Calculated properties

| Compound | Space group | Case | Functional | Bulk modulus [GPa] | observed |
|---|---|---|---|---|---|
| rhombohedral BaCO₃ | R3m | +3% uniaxial strain parallel to [0001] | GGA-PBEsol | 49 | BaCO3 (Pnma): bulk modulus 48 GPa (powder, high-pressure X-ray diffraction) |
| tetragonal HfNbC₂ | P4/nmm | superlattice, 2/2 stacking | GGA-PBEsol | 282 | - |